crystal; space group; system; method; volume per atom [Å³/atom]; experiment
cubic BaSi2; -; -; SOGGA; 24.3; BaSi2 (P-3m1): volume 25.20 Å³/atom (diffraction)
ordered MgS0.5Se0.5; P3m1, no. 156; -; PET-OMat-S (machine-learned potential); 25.0; -
IBrCl2; P-1; at 8 GPa; vdW-DF3-opt2; 23.9; -
MgTe3Zn2; C222_1, no. 20; -; PET-OMat-S (machine-learned potential); 31.2; -
GaGeV4; P4/mmm, no. 123; -; DFT (LDA); 13.1; -
BaH6Ir; R-3m, no. 166; -; SevenNet-0 (machine-learned potential); 12.8; -
CdHg3S8Zn4; P3m1, no. 156; -; Stillinger-Weber (force field); 22.3; -
KTl2TaO4; Cm; -1.5% biaxial strain in the (001) plane; DFT-r2SCAN; 20.8; -
Zn2Hg2SSe2Te; Pmm2; -; DFT-PBEsol; 25.8; -
BeZn2SeS2; P3m1; -; SOGGA11; 19.2; -
Cu2HfIn; Fm-3m, no. 225; -; DFT-r2SCAN; 16.0; -
AgScTe2; P-42_1m, no. 113; -; TM; 25.7; -